Calculated properties

* AgIr$_2$Y$_2$ [Immm]: PET-OMat-S (machine-learned potential) (remark: without LO-TO splitting) highest Γ-point phonon frequency 190 1/cm
* Pt$_2$RbKCs$_2$C$_4$ [Cm], -2% biaxial strain in the (010) plane: HSE (remark: without LO-TO splitting) highest Γ-point phonon frequency 1953 1/cm
* Co2NiAl2 [R3m]: AM05 magnetic moment 0.40 Bohr magnetons per atom
* B$_3$As$_2$Sb [P3m1]: r2SCANh theoretical E$_{gap}$ 1.35 eV
* Cu$_4$PtTa [F-43m]: LDA N(E) within ~0.2 eV of E$_F$ 0.532 states/eV per atom
* SnLa$_6$SiC$_2$ [Fm-3m]: HSE highest phonon frequency at q = 0 for the cell used in the calculation 408.3 1/cm, Voigt-Reuss-Hill Poisson ratio ν$_{VRH}$ 0.220, polycrystalline longitudinal sound velocity 4.649 km/s, polycrystalline transverse sound velocity 2.786 km/s, θ$_D$ from elastic constants 303.3 K
* LaBN$_2$ [R-3m], -0.75% biaxial strain in the (10-10) plane: PET-MAD-S 1.6 (machine-learned potential) atomic volume 16.5 A^3/atom; vs measured: unstrained LaBN2 (P-1): volume = 12.64 Å³/atom (diffraction)
* chalcopyrite AgInSe2 [I-42d]: PET-OMat-S (machine-learned potential) atomic volume 29.0 A^3/atom; vs measured: volume = 27.27 Å³/atom (diffraction)
* HfZrO$_4$ [I4$_1$/a]: HSE06+BSE index of refraction at 589 nm (excitons included) 2.268
* Rb2H2S [I4/mmm]: r²SCAN atomic volume 23.5 A^3/atom
* wurtzite cadmium telluride: LDA (remark: without LO-TO splitting) highest Γ-point phonon frequency 158 1/cm; vs measured: CdTe (F-43m): highest zone-centre phonon = 141 cm⁻¹ (Raman scattering)
* Lu2Se3 [R-3c]: PET-MAD-S 1.6 (machine-learned potential) (remark: without LO-TO splitting) highest Γ-point phonon frequency 200 1/cm
* LiSrRhF6 [P312]: r2SCAN+SOC theoretical E$_{gap}$ 2.66 eV
* TiGeO$_4$ [I-4m2], +1% biaxial strain in the (001) plane: r²SCAN (remark: without LO-TO splitting) highest Γ-point phonon frequency 739 1/cm
* Rh$_2$Co$_3$Ta$_3$ [Amm2]: TM ΔE$_f$ -0.26 eV atom⁻¹
* GaHf$_2$O [P6$_3$/mmc]: GGA-PBEsol single-crystal elastic constant C33 231.1 GPa, single-crystal elastic constant C44 91.71 GPa, Voigt-Reuss-Hill Poisson ratio ν$_{VRH}$ 0.294, polycrystalline longitudinal sound velocity 4.663 km/s, polycrystalline transverse sound velocity 2.519 km/s, θ$_D$ from elastic constants 339.7 K
* Ga$_2$Ag$_2$Pt$_3$Pd [I4mm]: PBEsol+DMFT largest local d moment surviving at long times in the paramagnet 0.015 Bohr magnetons, largest instantaneous d-shell magnetic moment 0.695 Bohr magnetons, quasi-particle mass in units of the bare band mass 1.004
* BeSiBiSb [Cc]: PET-OMAD-S (machine-learned potential) atomic volume 25.4 A^3/atom
* Mo$_4$WNb [Cmmm]: r²SCAN N(E) within ~0.2 eV of E$_F$ 0.473 states/eV per atom
* Si$_2$Se [Cmcm], at 2 GPa: r2SCAN+rVV10 lowest Γ-point phonon frequency excluding acoustic modes (imaginary reported as negative) 57.50 1/cm
* LaCaNaF$_6$ [P3], -2% biaxial strain in the (0001) plane: GGA-PBEsol theoretical E$_{gap}$ 6.80 eV
* In$_2$Cu [Fm-3m]: LDA (VWN) N(E) within ~0.2 eV of E$_F$ 0.345 states/eV per atom, mean Fermi velocity ⟨v$_F$⟩ 12.60 10⁵ m/s
* TiVMoCo [F-43m]: LDA ΔE$_f$ -0.25 eV atom⁻¹
* Sc$_4$ZnCdO$_8$ [F-43m]: rSCAN (remark: doubtful: it includes the strain energy of another functional's geometry) ΔE$_f$ -3.18 eV atom⁻¹
* tantalum(V) oxide (Ta$_2$O$_5$) [Pmmn], +3% uniaxial strain along [010]: HSE theoretical minimum vertical band gap 4.337 eV; vs measured: unstrained Ta2O5 (Amm2): band gap = 4.0 eV (powder, diffuse reflectance)
* Cr$_4$NbHf [F-43m], +1.5% biaxial strain in the (110) plane: LDA N(E) within ~0.2 eV of E$_F$ 0.694 states/eV per atom
* magnesium metavanadate (MgV$_2$O$_6$) [C2/m], -1.6% biaxial strain in the (001) plane: GGA-PBEsol (remark: doubtful: this method may have relaxed the cell to another structure than the given one; without LO-TO splitting) highest Γ-point phonon frequency 1003 1/cm; vs measured: unstrained MgV2O6 (monoclinic brannerite-type, C2/m): highest zone-centre phonon = 922 cm⁻¹ (powder, 300 K, Raman)
* tellurium dioxide (TeO$_2$) [Fdd2], +3% biaxial strain in the (001) plane, other dimensions held: GGA-PBEsol theoretical E$_{gap}$ 3.06 eV; vs measured: unstrained TeO2 (α, P41212): optical gap = 3.75 eV
* CdAuBaGe$_2$ [I-4m2]: HSE03 N(E) within ~0.2 eV of E$_F$ 0.245 states/eV per atom
* In$_2$SbS [P4/mmm]: WC (remark: doubtful) mean Fermi velocity ⟨v$_F$⟩ 9.239 10⁵ m/s
* PtMgO$_3$ [Cmcm]: PET-OMAD-S (machine-learned potential) atomic volume 10.1 A^3/atom
* MgCaGe [F-43m]: PET-OMat-S (machine-learned potential) polycrystalline longitudinal sound velocity 4.884 km/s, polycrystalline transverse sound velocity 2.929 km/s, θ$_D$ from elastic constants 325.0 K